{"formula": "hexagonal Gd2O3", "sg": "P-3m1", "case": "+1.6% biaxial (11-20) strain at constant perpendicular cell length", "xc": "DFT-r2SCAN", "remark": "doubtful", "average electron effective mass [m_0]": 1.71}
{"formula": "wurtzite ZnS", "sg": "P6_3mc", "xc": "DFT-PBEsol", "average electron effective mass [m_0]": 0.17, "experiment": "electron mass = 0.28 m_e (experimental value quoted from Madelung's 1992 compilation)"}
{"formula": "ordered Mg0.25Hg0.75Te", "sg": "P-4m2", "xc": "DFT-HSE06", "average electron effective mass [m_0]": 0.05}
{"formula": "GaSbSe", "sg": "Cm", "xc": "rev-vdW-DF2", "average electron effective mass [m_0]": 0.19}
{"formula": "Cd5Mg2Te7", "sg": "R3m", "case": "uniaxially strained by -2.4% along [0001]", "xc": "DFT-PBEsol", "average electron effective mass [m_0]": 0.08}
{"formula": "C18H10Cl2O2S2", "sg": "P-1", "xc": "HSE06+D3(BJ)", "remark": "doubtful", "average electron effective mass [m_0]": 5.06}
{"formula": "BiOI", "case": "sheet, biaxially strained in plane by +0.75%", "xc": "DFT-r2SCAN", "average electron effective mass [m_0]": 0.19}
{"formula": "Rb2GeBr2I2", "sg": "I4/mmm", "case": "+2% biaxial (001) strain at constant perpendicular cell length", "xc": "DFT-r2SCAN", "average electron effective mass [m_0]": 0.22}
{"formula": "Pb2CdSnTe4", "sg": "R3m", "xc": "DFT-r2SCAN", "average electron effective mass [m_0]": 0.17}
{"formula": "corundum-type In2S3", "case": "uniaxially strained by +1% along [11-20]", "xc": "DFT-PBEsol", "average electron effective mass [m_0]": 0.07}
{"formula": "karrooite (MgTi2O5)", "case": "under +1.8% shear between [010] and [100]", "xc": "DFT-r2SCAN", "remark": "doubtful", "average electron effective mass [m_0]": 1.89}
{"formula": "SiS2", "sg": "P6_322", "xc": "MVS", "average electron effective mass [m_0]": 0.54}
{"formula": "K2CdSnI6", "sg": "R3", "case": "ε_biax = -2% in the (0001) plane", "xc": "DFT-PBEsol", "average electron effective mass [m_0]": 0.35}
{"formula": "SrTiO3", "sg": "Amm2", "case": "on the lattice of BaTiO3", "xc": "DFT-PBEsol", "average electron effective mass [m_0]": 0.79, "experiment": "SrTiO3 (phase not stated): electron mass = 5.1 m_e (7.5e+19 carriers per cm³, 4.2 K, density-of-states, all ellipsoids, n-type hydrogen-reduced, magnetic susceptibility)"}
{"formula": "InSbF6", "sg": "C2/m", "case": "-3% uniaxial strain along [100]", "xc": "DFT-r2SCAN", "average electron effective mass [m_0]": 0.64}
{"formula": "Tl2MnSiS4", "sg": "I-42m", "case": "on the lattice of Tl2MnSiSe4", "xc": "DFT-r2SCAN", "average electron effective mass [m_0]": 0.35}
{"formula": "Mg2PN3", "sg": "Cmc2_1", "case": "ε_biax = +1.2% in the (100) plane", "xc": "DFT-HSE06", "average electron effective mass [m_0]": 0.39}
{"formula": "LiYI4", "sg": "C2/m", "xc": "r2SCAN+D3(BJ)", "average electron effective mass [m_0]": 0.79}
{"formula": "GeS2", "sg": "I-42d", "case": "ε_biax = +2% in the (100) plane", "xc": "DFT-PBEsol", "average electron effective mass [m_0]": 0.89}
{"formula": "YHfNO2", "sg": "I2_12_12_1", "case": "at 5 gigapascals", "xc": "DFT-PBEsol", "average electron effective mass [m_0]": 0.53}
{"formula": "Pb2GeF8", "sg": "C2/m", "xc": "DFT-r2SCAN", "average electron effective mass [m_0]": 0.81}
{"formula": "Pb3MoO6", "sg": "C2/m", "case": "-3% biaxial strain in the (001) plane, other dimensions held", "xc": "DFT-PBEsol", "average electron effective mass [m_0]": 0.55}
{"formula": "CsKTeSe", "sg": "P3m1", "xc": "MS1", "average electron effective mass [m_0]": 0.39}
{"formula": "KYSiSe2S2", "sg": "P2_1", "xc": "DFT-HSE06", "remark": "doubtful", "average electron effective mass [m_0]": 1.38}